GFN1-xTB (tight binding) run on PbGe11 (space group #156) finished: density of states within about 0.4 eV of the Fermi level = 0.125 states/eV per atom, shear modulus (Hill average) = 25.10 GPa, Young's modulus (Hill average) = 66.62 GPa, elastic constant C11 = 96.95 GPa, elastic constant C12 = 50.45 GPa, elastic constant C13 = 42.34 GPa
PET-OMat-S (machine-learned potential) run on MoB2 (molybdenum diboride) (space group #194), under biaxial strain of +4.5% in the (11-20) plane finished: volume = 10.2 Å³ per atom; vs measured: unstrained MoB2 (P6/mmm): volume = 8.36 Å³/atom (diffraction)